DFT results

Task: estimate the GGA-PBE result for tetragonal AgCuSn (I4/mmm, No. 139) (uniaxially strained by +2.4% along [110]).
Answer: a-axis length 4.262 Å, lattice constant c 12.70 Å, mass density 8.357 g/cc, average nearest-neighbor distance 2.744 Å, shortest Sn–X distance (X in the first shell) 2.802 Å and d_max from Sn to its first coordination shell 3.064 Å

Q: What does GGA-PBE give for tetragonal Zr2CN (P4/mmm, No. 123)?
A: The a-axis length is 3.292 Å, the lattice constant c is 4.651 Å, the mass density is 6.870 g/cc, the average nearest-neighbor distance is 2.325 Å, the shortest N–X distance (X in the first shell) is 2.325 Å and the d_max from N to its first coordination shell is 2.327 Å.

Task: estimate the LDA result for Hg2Cd2SeSTe2 (Pmm2) (-1% biaxial strain in the (001) plane).
Answer: a-axis length 4.338 Å, unit-cell parameter b 17.38 Å, lattice constant c 6.243 Å, mass density 7.002 g/cc, average nearest-neighbor distance 2.622 Å and shortest Hg–X distance (X in the first shell) 2.575 Å

Task: estimate the PBE+D3(BJ) result for trigonal VPt3Se8 (P-3m1, No. 164) (uniaxially strained by -2% along [1-100]).
Answer: a-axis length 7.321 Å, lattice constant c 5.069 Å, mass density 8.832 g/cc, average nearest-neighbor distance 2.509 Å, shortest Pt–X distance (X in the first shell) 2.494 Å and d_max from Pt to its first coordination shell 2.533 Å

Task: estimate the GGA-PBE result for orthorhombic FeNiB2 (Amm2, No. 38).
Answer: a-axis length 2.995 Å, unit-cell parameter b 2.913 Å, lattice constant c 7.348 Å, mass density 7.053 g/cc, average nearest-neighbor distance 1.963 Å and shortest Fe–X distance (X in the first shell) 2.117 Å

Task: estimate the r²SCAN+D3(BJ) result for WReS2Te2 (Pmn21).
Answer: a-axis length 3.271 Å, unit-cell parameter b 6.032 Å, lattice constant c 13.14 Å, mass density 8.830 g/cc and average nearest-neighbor distance 2.499 Å

Task: estimate the GGA-PBEsol result for MnCoGa2 (I4/mmm) (-0.75% uniaxial strain along [001]).
Answer: a-axis length 3.886 Å, lattice constant c 6.556 Å, mass density 8.495 g/cc, average nearest-neighbor distance 2.542 Å, shortest Co–X distance (X in the first shell) 2.542 Å and d_max from Co to its first coordination shell 2.748 Å

Task: estimate the r²SCAN result for trigonal Ta3NbN4 (P3m1, No. 156).
Answer: a-axis length 3.148 Å, lattice constant c 12.15 Å, mass density 11.02 g/cc and average nearest-neighbor distance 1.970 Å

Q: What does r²SCAN give for orthorhombic Ga2AsSb (Pmm2, No. 25)?
A: The a-axis length is 4.179 Å, the unit-cell parameter b is 4.179 Å, the lattice constant c is 17.66 Å, the mass density is 5.428 g/cc and the average nearest-neighbor distance is 2.537 Å.

Q: What does GGA-PBEsol give for aragonite-type LaBO3 (external pressure of 3 GPa)?
A: The a-axis length is 5.706 Å, the unit-cell parameter b is 5.056 Å, the lattice constant c is 8.179 Å, the mass density is 5.566 g/cc, the average nearest-neighbor distance is 1.581 Å and the shortest B–X distance (X in the first shell) is 1.371 Å.
In the lab, LaBO3 (Pnma) shows a = 5.874, b = 5.109, c = 8.258 Å (296 K, diffraction, on the paper's own axes). In the lab, LaBO3 (high-temperature monoclinic, P21/m) at ambient pressure shows a density of 5.06 g/cm³ (directly measured density).

Task: estimate the r²SCAN result for tetragonal Ga5AsSb4 (P4/mmm, No. 123).
Answer: a-axis length 3.742 Å, lattice constant c 15.91 Å, mass density 6.789 g/cc and average nearest-neighbor distance 2.986 Å

Q: What does GGA-PBEsol give for tetragonal Sr3HfSn2O9 (P4/mmm, No. 123)?
A: The a-axis length is 4.082 Å, the lattice constant c is 12.18 Å, the mass density is 6.731 g/cc and the average nearest-neighbor distance is 2.201 Å.

Task: estimate the GGA-PBE result for orthorhombic ScNbH2 (Pmmm, No. 47) (uniaxially strained by +1.6% along [100]).
Answer: a-axis length 3.118 Å, unit-cell parameter b 3.082 Å, lattice constant c 4.893 Å, mass density 4.940 g/cc, average nearest-neighbor distance 1.955 Å and shortest Nb–X distance (X in the first shell) 1.934 Å

Task: estimate the GGA-PBE result for Ti2CS MAX phase (external pressure of 2 GPa).
Answer: a-axis length 3.192 Å, lattice constant c 11.22 Å, mass density 4.689 g/cc, average nearest-neighbor distance 2.241 Å, shortest S–X distance (X in the first shell) 2.501 Å and d_max from S to its first coordination shell 2.501 Å
As measured, Ti2CS (211 MAX phase, P63/mmc) at ambient pressure has a density of 4.6 g/cm³. As measured, Ti2CS (MAX phase, P63/mmc) at ambient pressure has a = 3.21, c = 11.22 Å.

Q: What does GGA-PBE give for monoclinic Lu2TaNbO8 (P2, No. 3) ((010) in-plane biaxial strain of -2.4%)?
A: The a-axis length is 4.967 Å, the unit-cell parameter b is 5.716 Å, the lattice constant c is 5.139 Å, the mass density is 8.600 g/cc, the average nearest-neighbor distance is 1.960 Å and the shortest Nb–X distance (X in the first shell) is 1.862 Å.

Task: estimate the rev-vdW-DF2 result for monoclinic MoSn2S6 (C2/m, No. 12) (uniaxially strained by -2% along [100]).
Answer: a-axis length 19.11 Å, unit-cell parameter b 3.533 Å, lattice constant c 5.684 Å, mass density 4.552 g/cc, average nearest-neighbor distance 2.485 Å and shortest Sn–X distance (X in the first shell) 2.559 Å